Crystal  Space group  lab value  Method  Result
C4H6N2O7SSr  P-1, #2  -  r2SCAN+rVV10  number of electrons in occupied 1s states per H atom 0.4; centroid of the occupied H 1s PDOS (E_VBM = 0) -6.58 eV; number of electrons in occupied 3p states per S atom 3.2; centroid of the occupied S 3p PDOS (E_VBM = 0) -3.52 eV
KZnPd2F8  P-1, #2  -  r2SCAN shifted to the HSE06 gap  theoretical absorption onset relative to the band gap 0.07 eV; direct absorption onset at α = 10 μm⁻¹ 0.69 eV; absorption coefficient at 589 nm from direct transitions 0.00 per μm; ideal solar cell efficiency η (thickness L = 0.5 μm, direct absorption) 12.5 %
PuVCl5  P21/m, #11  -  HSE06  magnitude of the largest Pu magnetic moment within atomic spheres 4.69 μ_B; magnitude of the largest V magnetic moment within atomic spheres 2.50 μ_B
Sr6Sn2N  Fm-3m, #225  -  r2SCAN  modulus of rigidity 27.2 GPa; elastic modulus 63.2 GPa; Poisson's coefficient ν 0.16; theoretical density 4.37 g/cm3; B 31.2 GPa; universal elastic anisotropy index 0.01
CsMnP4O12  P21, #4  -  r2SCAN+U shifted to the HSE06 gap  direct absorption onset at α = 1 μm⁻¹ 4.11 eV; theoretical absorption onset relative to the band gap 0.54 eV; direct absorption onset at α = 10 μm⁻¹ 4.43 eV; absorption coefficient at 589 nm from direct transitions 0.00 per μm; ideal solar cell efficiency η (thickness L = 0.5 μm, direct absorption) 0.2 %
FrUI6  C2, #5  -  r2SCAN+U  average Fr Bader charge 0.88 e; average U Bader charge 2.02 e; average I Bader charge -0.48 e
Na2Cu(SeO4)2  P-1, #2  -  r2SCAN  magnetic moment at the Cu site 0.69 μ_B
MgHf3Mn2  P4/mmm  -  r2SCAN  average imaginary part of the interband relative permittivity (800–2500 nm) 36
La2Cu3InSn4  P-4m2, #115  -  r2SCAN  ρλ along the worst axis 112 ×10⁻¹⁶ Ω m²
bismuth antimonide (BiSb)  R-3m, #166  -  r2SCAN+rVV10  imaginary part of the interband dielectric function at 0.5 eV 88; imaginary part of the interband dielectric function at 0.75 eV 63; imaginary part of the interband dielectric function at 1 eV 60; imaginary part of the interband dielectric function at 1.25 eV 65; imaginary part of the interband dielectric function at 1.5 eV 59; imaginary part of the interband dielectric function at 2 eV 45
Ba2Ga7Sn  P-4m2, #115  -  r2SCAN  ΔHf -0.5 eV atom⁻¹
YBSe3  P21/c  -  r2SCAN  E_hull 80 meV/atom; cohesive energy of the solid 4.70 eV atom⁻¹; theoretical density 4.99 g/cm3
RbVCl3  P63/mmc, #194  -  r2SCAN+U+rVV10  electron DOS effective mass 11 m0; electron effective density of states (Nc) at 300 K 9.7e+20 per cm³; splitting between the lowest CB and the next like-spin CB 0.00 eV; hole eff. mass 10 m0; hole density-of-states effective mass 13 m0; effective valence band density of states (300 K) 1.1e+21 per cm³
HgAl2Te4  I-4  -  r2SCAN+rVV10  Vzz at the Te nucleus -22.7 ×10²¹ V/m²; η of the EFG at Te 0.14
YbGeTe3  P-31m, #162  -  r2SCAN+rVV10  number of electrons in occupied 5s states per Te atom 1.7; centre of gravity of the occupied Te 5s states with respect to the Fermi energy -10.35 eV; number of electrons in occupied 5p states per Te atom 4.3; centre of gravity of the occupied Te 5p states with respect to the Fermi energy -1.79 eV
V2CuAu  P4mm  -  r2SCAN  ΔHf 0.0 eV atom⁻¹
LaRuSn3  Pm-3n, #223  -  r2SCAN  bare Drude plasma energy 1.86 eV; first (lowest) plasmon energy 14.18 eV; solar absorptance αs (opaque) 46 %; T_vis of a 10 nm film 20 %; average imaginary part of the interband relative permittivity (800–2500 nm) 28
EuTa2O6  Pnma, #62  -  r2SCAN  number of electrons in occupied 2p states per O atom 4.9; centroid of the occupied O 2p PDOS (E_VBM = 0) -5.97 eV
ScMg3Au12  P4/mmm, #123  -  r2SCAN  partial DOS of Sc 3d states at EF per eV and Sc atom 0.92; partial DOS of Au 5d states at EF per eV and Au atom 0.097
ZrTiCu  P4/mmm, #123  -  r2SCAN  number of electrons in occupied 4d states per Zr atom 3.3; centre of gravity of the occupied Zr 4d states with respect to the Fermi energy -1.72 eV; number of electrons in occupied 3d states per Ti atom 2.9; centre of gravity of the occupied Ti 3d states with respect to the Fermi energy -1.41 eV; number of electrons in occupied 3d states per Cu atom 9.7; centre of gravity of the occupied Cu 3d states with respect to the Fermi energy -3.50 eV
Ru3Al2Sn  P4/mmm  -  r2SCAN  B0 215 GPa
PTeCl9  Ima2, #46  -  r2SCAN+rVV10 shifted to the HSE06 gap  refractive index n (λ → ∞) 2.03; electronic contribution to the dielectric constant 4.10; RI at 589 nm 2.15; optical birefringence (λ → ∞) 0.044; birefringence at 589 nm 0.094; Abbe number 9.6
Ba2Au2Sn  Immm, #71  -  r2SCAN  ΔHf -0.8 eV atom⁻¹
Ag3NbTe2S2  Cmm2  -  r2SCAN+rVV10  average Ag Bader charge 0.21 e; average Nb Bader charge 1.57 e; average Te Bader charge -0.35 e; average S Bader charge -0.76 e
EuNi2Si2  I4/mmm, #139  -  r2SCAN  d ln μ/d ln V of the magnetic moment μ -0.04; B 111 GPa
Ni2ScAsO6  R3, #146  -  r2SCAN+U  conduction-band effective mass 1.80 m0
Hf3ZrPt4  Pm, #6  -  r2SCAN  theoretical band gap in the presence of spin-orbit coupling 0.00 eV
Zn3Mn2O7  Cmc21, #36  -  r2SCAN+U  B0 205 GPa
CsCrGe2Br8  P-3, #147  -  r2SCAN+U+rVV10  electron DOS effective mass 3.1 m0; electron effective density of states (Nc) at 300 K 1.4e+20 per cm³; splitting between the lowest CB and the next like-spin CB 0.14 eV; energy of the opposite-spin conduction band minimum above the CBM 1.17 eV; hole eff. mass 2.1 m0; hole density-of-states effective mass 3.1 m0
LaCuAl4Ge2  R-3m, #166  -  r2SCAN  number of electrons in occupied 3p states per Al atom 2.1; centre of gravity of the occupied Al 3p states with respect to the Fermi energy -4.16 eV; number of electrons in occupied 4s states per Ge atom 1.2; centre of gravity of the occupied Ge 4s states with respect to the Fermi energy -9.07 eV; number of electrons in occupied 4p states per Ge atom 3.1; centre of gravity of the occupied Ge 4p states with respect to the Fermi energy -3.13 eV
Rb3Th2NpN6  C2/m  -  r2SCAN shifted to the HSE06 gap with spin–orbit coupling  refractive index n (λ → ∞) 2.43; electronic contribution to the dielectric constant 5.93; RI at 589 nm 2.70; optical birefringence (λ → ∞) 0.407; birefringence at 589 nm 0.583; direct absorption onset at α = 1 μm⁻¹ 1.97 eV
CaCo2As2  I4/mmm  ordered moment = 0.37 μB (for Co, 10 K, saturation magnetisation)  r2SCAN  magnetic moment at the Co site 0.86 μ_B